Calculated properties

[PBE+D3(BJ)] BaSrF2Cl2 in Imma, -1% uniaxial strain parallel to [010]: orientationally averaged effective hole mass (harmonic average) = 1.750 m0, total energy per atom referenced to zero strain = 0.388 meV per atom, longitudinal stress in uniaxial tension (+) or compression (−) = -0.575 GPa
[PET-MAD-S 1.6 (machine-learned potential)] Mg2MoN2F in P-6m2: volume per atom = 11.2 Å^3/atom
[GGA-PBEsol] IrAg in R-3m: DOS near EF (about ±0.2 eV) = 1.280 states/eV per atom, mean Fermi speed = 3.386 10⁵ m/s, maximum local spin moment = 0.000 μ_B
[r2SCAN+D3(BJ)-ATM] Ba3ZrTi2O9 in Amm2, biaxial ε∥ = +2%, (001) plane: volume per atom = 13.8 Å^3/atom
[GGA-PBEsol] AgCu3O2 in R-3m: C13 = 84.54 GPa, C33 = 109.0 GPa, C44 = 6.19 GPa, Poisson's ratio (Hill) = 0.442, aggregate compressional wave velocity VP = 3.939 km s⁻¹, S-wave velocity of the polycrystalline material = 1.268 km s⁻¹
[GGA-PBEsol] antifluorite K2PtBr6, P = 2 GPa: electron effective mass = 0.36 m0
[GGA-PBEsol] HfV3Si8 in Amm2, in the HfTi3Si8 lattice: mean distance to the closest neighbouring atom = 2.506 Å, average nearest-neighbor distance at the 10-coordinate V site = 2.655 Å
[GGA-PBE] Mg2SnSiO6 in R3: C33 = 252.6 GPa, C44 = 73.02 GPa, Poisson's ratio (Hill) = 0.259, aggregate compressional wave velocity VP = 7.679 km s⁻¹, S-wave velocity of the polycrystalline material = 4.383 km s⁻¹, θD from the mean sound velocity = 666.7 K
[GGA-PBE] MgZn4O5 in R3m: orientationally averaged effective hole mass (harmonic average) = 0.555 m0
[LDA] Li2TaNbO6 in C2/m: calculated E_gap = 3.63 eV
[rigid-ion Morse (force field)] TiSi2O6 in C222, under biaxial strain of +3% in the (001) plane, other dimensions fixed: total energy per atom referenced to zero strain = 20.61 meV per atom, mean in-plane normal stress in the tension-positive convention = 6.750 GPa
[GGA-PBEsol] In2Al3P4As in R3m: cell length a = 4.012 Å, unit-cell edge length c = 49.13 Å, mass per unit volume = 3.704 g/cm^3, mean distance to the closest neighbouring atom = 2.404 Å
[LDA] Ge3Ta5C5Sn3 in P3m1, P = 2 GPa: DOS near EF (about ±0.4 eV) = 0.540 states/eV per atom
[PET-OMat-S (machine-learned potential)] CsAgF3 in I4/mcm, -3.6% biaxial strain in the (100) plane, other dimensions held: total energy per atom referenced to zero strain = 16.53 meV per atom, mean in-plane normal stress in the tension-positive convention = -4.314 GPa
[GGA-PBEsol] NaCl-type SnSb (remark: without LO-TO splitting): highest optical phonon frequency at Γ = 86 cm⁻¹
[GGA-PBE] Pb2TiSnO6 in Pmm2, biaxial ε∥ = +1.5%, (100) plane: cell length a = 3.988 Å, cell parameter along the b axis = 8.123 Å, unit-cell edge length c = 4.341 Å, mass per unit volume = 7.994 g/cm^3, mean distance to the closest neighbouring atom = 2.069 Å, d_min(Sn–first shell) = 2.026 Å
[GGA-PBEsol] SnSi2 in I4/mmm, P = 3 GPa: DOS near EF (about ±0.2 eV) = 0.450 states/eV per atom, mean Fermi speed = 12.80 10⁵ m/s, H − H(Imma) = 89.06 meV per atom
[PET-MAD-S 1.6 (machine-learned potential)] Pd6AlBi in P4/mmm, -0.5% uniaxial strain parallel to [001]: volume per atom = 15.9 Å^3/atom
[rVV10] ZrSnS4 in P2/m: volume per atom = 23.5 Å^3/atom
[MACE-MPA-0 (machine-learned potential)] HfZr2NbN4 in R3m: bulk elastic modulus = 270 GPa
[GGA-PBE] WReO6, two-dimensional structure (remark: doubtful): DOS near EF (about ±0.2 eV) = 0.269 states/eV per atom
[HSE06@PBE] Rb5AgTe3 in P-62m, P = 1 GPa: calculated minimum direct band gap = 1.847 eV
[GGA-PBEsol] Zn2SeTe in P3m1, P = 6 GPa (remark: without LO-TO splitting): highest optical phonon frequency at Γ = 246 cm⁻¹
[GGA-PBEsol] MnO2 in Pa-3, FM state: volume per atom = 8.5 Å^3/atom; vs observed: MnO2 (P42/mnm): volume 9.30 Å³/atom (diffraction)